Computed values

Within r2SCAN, N3OTi4 (Pm-3m) is found to have an E_f of -2.1 eV atom⁻¹.
a B6Ba3Ca2N12Na2Sr3(01-12) slab (R-3m) was studied in r2SCAN (remark: perhaps lowered by a distortion), where its surface energy per unit area equals 1.6 J/m².
Measurements on HgTe (F-43m) find a band gap of 0 eV (a semimetal, at an unstated temperature) and a band gap of 0.0 eV (300 K). Within HSE06, cinnabar mercury(II) telluride is found to have a computed direct gap Eg^dir of 1.19 eV and a bandgap calculated with spin–orbit coupling (SOC) of 0.90 eV.
The (0001) surface of TiO(NO3)2 (titanium oxynitrate) (P3_1) was studied in r²SCAN+U+rVV10 (remark: perhaps lowered by a distortion), where its surface energy per unit area equals 0.4 J/m².
Ni3Ga2Ge (P63/mmc) was studied in r2SCAN, where its mean atomic volume equals 14 Å^3/atom.
When V2O5 (Pmmn) is measured, the smallest direct gap is 2.3 eV (powder, diffuse reflectance). When V2O5 (orthorhombic, Pmmn) is measured, the density is 3.36 g/cm³. Within HSE06, V2O5 (C2/m) is found to have a computed direct gap Eg^dir of 3.74 eV, a D_calc of 3.12 g/cc and an energy relative to competing phases of 5 meV atom⁻¹.
B18F2Li6NaV8 (P3m1) was studied in r2SCAN, where its E_f equals -0.9 eV atom⁻¹.
an Al13Mg16(110) slab (I-43m) was studied in r2SCAN, where its surface energy per unit area equals 0.7 J/m².
Within r2SCAN, AlO6W2 (P-1) is found to have a net magnetic moment μ of 0.0 μ_B/atom.
Within r2SCAN, a H interstitial defect in C6LuTa5 (C2/m) is found to have a H binding energy (one added atom) of -1.69 eV, a relaxation volume of one H interstitial of 3.8 Å³ and a total magnetic moment of the cell with one extra H atom relative to the pristine cell of 0.00 μB.
HfN2Ti (P4/mmm) was studied in r2SCAN, where its mean atomic volume equals 11 Å^3/atom.
Sc2Hf5S13 (R3) was studied in r²SCAN+rVV10, where its computed direct gap Eg^dir equals 1.53 eV.
Within G0W0 with the Bethe-Salpeter equation (from r²SCAN), double perovskite Ba2ScNbO6 (Fm-3m) is found to have a computed optical bandgap at the G0W0/BSE level of 4.07 eV, an energy of the lowest-lying direct excitonic state at the G₀W₀+BSE level of 4.07 eV and a computed electron–hole binding energy counted in the optical gap E_opt of 0.57 eV.
a B3GaIr6Sn2(0001) slab (P-62m) (slab: large) was studied in r2SCAN, where its r2SCAN-calculated hydrogen adsorption energy ΔE_H equals -0.36 eV, its r2SCAN-calculated sulfur adsorption energy ΔE_S equals -1.28 eV and its difference in adsorption energies (H minus S) at the r²SCAN level equals 0.93 eV.
a CsTe3Th2(0001) slab (P6_3/mmc) was studied in r2SCAN, where its workfunction equals 1.7 eV.
Within r²SCAN+rVV10, BaPbS2 (C2/c) is found to have an E_f of -1.6 eV atom⁻¹.
Ta8InTe (P4/mmm) was studied in r²SCAN+rVV10, where its E_f equals -0.1 eV atom⁻¹.
Within r²SCAN+rVV10, As16La21Te8 (P-3m1) is found to have a D_calc of 5.80 g/cc, an energy relative to competing phases of 72 meV atom⁻¹, an atomization energy per atom of 5.27 eV atom⁻¹ and a Fermi-level density of states of 0.19 per eV per atom.
Within r²SCANh, rutile titanium(IV) oxide is found to have a net magnetic moment μ of 0.0 μ_B/atom.
Within HSE06, Ir8Na15O30Sc7 (C2/m) is found to have a computed direct gap Eg^dir of 3.56 eV, a bandgap calculated with spin–orbit coupling (SOC) of 3.50 eV, a D_calc of 6.62 g/cc and an energy relative to competing phases of 6 meV atom⁻¹.
NSi2ThV2 (P4/mmm) was studied in r2SCAN, where its modulus of elasticity in shear equals 117 GPa and its modulus of elasticity equals 281 GPa.
Si2Ti3 (P6_3/mmc) was studied in r2SCAN, where its bulk modulus B0 equals 149 GPa.
Within r2SCAN, HfRu2Y (P4/mmm) is found to have a net magnetic moment μ of 0.0 μ_B/atom.
Within r²SCANh, Ag14F12I3Rh (C2/m) is found to have a net magnetic moment μ of 0.1 μ_B/atom.
IrO3Sr (P6_322) was studied in r2SCAN, where its E_f equals -1.8 eV atom⁻¹.
Fe2Ge2La (I4/mmm) was studied in r2SCAN, where its E_f equals -0.4 eV atom⁻¹.
Cu3Ga2IrO6 (C2/m) was studied in r2SCAN, where its bulk modulus B0 equals 177 GPa.
A H interstitial defect in Be4CdTe5 (I-4m2) was studied in r²SCAN+rVV10, against HSE06's band edges, where its donor ionization energy ΔED from the conduction band edge equals 1.83 eV, its acceptor level position above Ev equals 0.65 eV, its distance of the deepest charge transition level from the closer band edge equals 0.65 eV and its formation energy of interstitial H⁺ with the Fermi level at the valence band maximum equals 1.46 eV.
Within r2SCAN, F2Fe5Mn2O (P2/m) is found to have a mean atomic volume of 13 Å^3/atom.
Within r2SCAN, a He interstitial defect in ZrAs2O7 (zirconium pyroarsenate) (P2_1) (remark: in a cell of 20 atoms) is found to have a He binding energy (one added atom) of -0.16 eV and a relaxation volume of one He interstitial of 1.5 Å³.
Within r2SCAN, Mn3MoN4 (I-42m) is found to have a bulk modulus B0 of 127 GPa.
Within r2SCAN, BiScTe3 (R3m) is found to have a net magnetic moment μ of 0.0 μ_B/atom.